Within BEEF-vdW, MgZr4Cu (No. 123) is found to have a calculated Eg of 0.00 eV.
Within MS0, TiGaB (No. 187) is found to have an average DOS within approximately ±0.4 eV of the Fermi level of 0.215 states/eV per atom.
LiInTe2 (No. 164) (-0.75% uniaxial strain along [11-20]) was studied in r2SCAN meta-GGA, where its E_strained − E_unstrained equals 0.264 meV atom⁻¹ and its uniaxial stress σ (positive in tension) equals -0.418 GPa.
CaF2-type CoSi2 (+4.5% shear strain between [110] and [001]) was studied in r2SCAN meta-GGA (remark: without LO-TO splitting), where its highest phonon wavenumber at q = 0 (without LO–TO splitting) equals 360 cm⁻¹.
Within r2SCAN meta-GGA, Zn3CdTe4 (No. 38) is found to have an avg. distance from Cd to its 4 NNs of 2.804 Å.
ScNbSe4 (No. 12) was studied in MS-PBEl, where its effective mass of electrons equals 0.32 m0.
Li2MgPbSe3S (No. 1) was studied in B3LYP, where its calculated minimum direct band gap equals 2.140 eV.
Within DFT (PBEsol), PdPt3Ag (No. 15) is found to have a cell volume per atom of 15.2 Å^3/atom.
Within DFT (PBEsol), BaY2S2Se2 (No. 66) (on the lattice of BaIn2S2Se2) is found to have a lowest optical-branch frequency at the BZ center (negative for an imaginary mode) of -57.03 cm⁻¹, an average high-frequency dielectric constant of 5.968 and a long-wavelength index of refraction (isotropic average) of 2.443.
Within BEEF-vdW, In2Ga2SSe3 (R3m) is found to have a harmonic mean of the directional hole effective masses of 0.376 m0.
SO3 (No. 14) was studied in r2SCAN+D3(BJ)+SOC, where its cell volume per atom equals 13.0 Å^3/atom. Experiment gives it a volume of 13.78 Å³/atom (diffraction).
La2SeF2Cl2 (No. 166) was studied in DFT-LDA, where its effective mass of electrons equals 0.87 m0.
Be3SO2 (Cmc21) was studied in DFT (PBEsol), where its transverse sound velocity vt of the polycrystalline aggregate equals 6.002 km/s and its Debye temperature (elastic) equals 954.6 K.
Within rev-vdW-DF2, Bi2S2Se (No. 166) is found to have a cell volume per atom of 27.5 Å^3/atom.
Mg3CdO4 (No. 129) was studied in HSE06 hybrid DFT, where its enthalpy of formation equals -2.30 eV/atom.
Cd2SeTe (No. 122) was studied in r2SCAN meta-GGA, where its isotropic shear modulus μ (Hill approximation) equals 14.74 GPa, its isotropic Young's modulus in the Voigt–Reuss–Hill (VRH) scheme equals 39.96 GPa, its C11 equals 57.27 GPa, its C12 equals 40.19 GPa and its C13 equals 40.36 GPa.